Simulation summary

formula  symmetry  case  experimental value  functional  atomic volume [Å3/atom]
ordered Ga0.75Al0.25P0.25As0.75  Pmm2, #25  -  -  r2SCAN50  21.6
CuHf2P3  P-4m2  -  -  PET-OMat-S (machine-learned potential)  16.6
As3BN4  P-43m, #215  -  -  HSE06  11.6
ordered InP0.5As0.5  P3m1, #156  -  -  GFN1-xTB (tight binding)  27.3
sodium mercury tin chloride Na2HgSnCl6  R3, #146  -  -  vdW-DF2  28.2
Na2PbSnCl6  R3  -  -  HSE06  29.7
V8Pd  I4/mmm  at 3 GPa  -  TM  13.2
Cs3H2F  Fmmm, #69  -  -  r2SCAN+D3(BJ)-ATM  29.4
ordered Y3MgAl0.5In1.5  I4mm, #107  -  -  r2SCAN+SOC  26.2
ordered Rb0.5Cs0.5AgTe  C2/m, #12  -  -  PBEsol  34.6
Zr3SSe5  P3m1, #156  +1% (0001) biaxial strain  -  PET-OMat-S+D3(BJ) (machine-learned potential)  24.3
bismuth tantalum oxide BiTaO4  Cm, #8  -  BiTaO4 (Pnna): volume 13.72 Å³/atom (diffraction)  HSE06  15.3
lithium silver gallium sulfide LiAgGa2S4  I-4, #82  -  -  MACE-MPA-0 (machine-learned potential)  21.4
silver copper antimonide AgCuSb  F-43m, #216  -  -  BEEF-vdW  20.7
Ga4NPAs2  Pm  -  -  r2SCAN  18.9
indium antimonide InSb  P42/mnm, #136  -  InSb (F-43m): volume 34.12 Å³/atom (diffraction)  PET-OMat-S (machine-learned potential)  38.7
ordered In0.2Ga0.2Al0.6As  R3m, #160  -  -  PBEsol  23.8
MgZn4O5  I-4m2  -  -  PET-MAD-S 1.6 (machine-learned potential)  11.8
ZnSiN2  R3m  at 3 GPa  -  PBEsol  10.3
intermetallic MgPdAgIn  F-43m, #216  -  -  LDA  16.8
Rb4I3BrF4  Amm2, #38  +0.5% uniaxial deformation along [001]  -  r2SCAN  29.7
ordered ZrAuGa0.5Al0.5  P-6m2, #187  -  -  SG4  17.8
rock-salt BaO  Fm-3m  -  -  AFQMC  21.2
hafnium nitride HfN  P63/mmc, #194  -  HfN (Fm-3m): volume 11.53 Å³/atom (diffraction)  r2SCAN-L  11.6